First-principles data

v2-sregTM run on Cr2Fe5 [I4/mmm], (001) surface, 9.6 Å film finished: theoretical band gap = 0.00 eV
rVV10 run on GeTe [#166] finished: volume = 30.1 Å³ per atom [expt.: GeTe (Fm-3m): volume 26.81 Å³/atom (diffraction)]
HSE06 hybrid DFT run on CaZnO2 [#62], (001) face, 16.0 Å thick finished: theoretical smallest direct gap = 3.255 eV
GGA-PBEsol run on SnNb2O6 [#15], (001) face, 11.1 Å thick finished: surface energy = 0.74 J/m²
BEEF-vdW run on Ca2Pt2Cd [Immm] finished: theoretical band gap = 0.00 eV
AM05 run on Fe3Ge [#221] finished: density of states within about 0.4 eV of the Fermi level = 0.943 states/eV per atom, spin polarisation near the Fermi level = -56.15 %, largest spin moment on one atom = 2.143 μB [expt.: ordered moment 2.2 μB (for Fe, magnetization and Mossbauer spectroscopy)]
GGA-PBEsol run on Cd2ZnS2Te [Cm] finished: theoretical band gap = 0.49 eV
HSE06 hybrid DFT run on Ba2ZnSb2 [Cmc21] finished: formation energy = -0.99 eV per atom
HSE06 hybrid DFT run on Pb3SSeTe [#11], (110) face, 7.7 Å thick finished: mean distance to the nearest neighbour = 2.787 Å, distance between the film's outermost nuclei = 6.627 Å, shortest distance between two atoms = 2.587 Å
r2SCAN meta-GGA run on Co2AlSi2 [#164], Mg replacing Si, 8.33% Mg-doped finished: density of states within about 0.4 eV of the Fermi level = 0.427 states/eV per atom
HSE06 hybrid DFT run on TiGaAl [#141], (001) face, 12.0 Å thick (remark: doubtful: it includes the strain energy of another functional's geometry) finished: surface energy = 1.75 J/m²
r2SCAN meta-GGA run on BiTeO4 [#1], Sb replacing Te (3-fold site), on 1 of 8 sublattice sites finished: net spin moment of the cell = 1 μB, largest spin moment on one atom = 0.148 μB